DFT results

orthorhombic holmium orthoferrite (Pnma) was studied in B3LYP, where its lattice constant a equals 5.618 Å, its lattice constant b equals 7.671 Å and its lattice constant c equals 5.296 Å. When HoFeO3 (Pnma) is measured, a = 5.591, b = 7.602, c = 5.278 Å (diffraction, on the paper's own axes).
Within r2SCAN+rVV10, monoclinic aluminum bromide (P2$_{1}$/c) is found to have a lattice constant a of 7.436 Å, a lattice constant b of 6.894 Å, a lattice constant c of 10.069 Å and a cell angle β of 96.84 degrees.
cubic rubidium calcium fluoride was studied in BLYP, where its lattice constant a equals 4.549 Å. When it is measured, a = 4.45 Å (cubic perovskite).
orthorhombic rhodium(III) sulfide (Pbcn) was studied in rev-vdW-DF2, where its lattice constant a equals 8.504 Å, its lattice constant b equals 6.015 Å and its lattice constant c equals 6.159 Å. Experimentally, Rh2S3 (Pbcn) has a = 8.462, b = 5.985, c = 6.138 Å (diffraction, on the paper's own axes).
Within r2SCAN0, tetragonal HfAg (P4/nmm) is found to have a lattice constant a of 3.430 Å and a lattice constant c of 6.592 Å.
Ba3Bi2TeO9 (P-3c1) was studied in RPBE, where its lattice constant a equals 6.314 Å and its lattice constant c equals 15.273 Å. In the lab, it shows a = 6.183, c = 14.864 Å (diffraction).
Within HSE06, monazite lanthanum phosphate is found to have a lattice constant a of 6.497 Å, a lattice constant b of 7.103 Å, a lattice constant c of 8.273 Å and a cell angle β of 126.01 degrees. Experimentally, it has a = 6.839, b = 7.075, c = 6.508 Å (monazite, P21/n setting, powder XRD, on the paper's own axes).
spinel ZnCr$_{2}$Se$_{4}$ was studied in HSEsol, where its lattice constant a equals 10.434 Å. In the lab, it shows a = 10.443 Å (cubic).
pyrite-type ruthenium diselenide was studied in r2SCAN, where its lattice constant a equals 5.977 Å. Experiment gives it a = 5.92 Å (C2 (pyrite type)).
Within PBEsol, orthorhombic Cr$_{3}$B$_{4}$ (Immm) is found to have a lattice constant a of 2.922 Å, a lattice constant b of 2.885 Å and a lattice constant c of 12.933 Å. Experiment gives it a = 2.952, b = 2.986, c = 13.02 Å (diffraction, on the paper's own axes).
ilmenite sodium bismuthate was studied in HSE06+D3, where its lattice constant a equals 5.515 Å and its lattice constant c equals 15.582 Å. Measurements on it find a = 5.567, c = 15.989 Å (neutron powder diffraction).
orthorhombic CsDyZnTe$_{3}$ (Cmcm) was studied in PBEsol, where its lattice constant a equals 4.338 Å, its lattice constant b equals 16.796 Å and its lattice constant c equals 11.487 Å. When CsDyZnTe3 (Cmcm) is measured, a = 4.384, b = 16.709, c = 11.619 Å (153 K, diffraction, on the paper's own axes).
marcasite-type osmium diphosphide (Pnnm) was studied in PBE0, where its lattice constant a equals 5.085 Å, its lattice constant b equals 5.892 Å and its lattice constant c equals 2.910 Å. As measured, it has a = 5.101, b = 5.902, c = 2.918 Å (diffraction, on the paper's own axes).
Within r2SCAN+rVV10, cubic boron antimonide is found to have a lattice constant a of 5.235 Å.
BeAl6O10 (P21/c) was studied in BEEF-vdW, where its lattice constant a equals 9.025 Å, its lattice constant b equals 13.980 Å, its lattice constant c equals 9.659 Å and its cell angle β equals 90.03 degrees.
KBH4 (P42/nmc) was studied in PBE, where its lattice constant a equals 4.751 Å and its lattice constant c equals 6.669 Å. Experiment gives it a = 4.684, c = 6.571 Å (low-temperature tetragonal, below 197 K).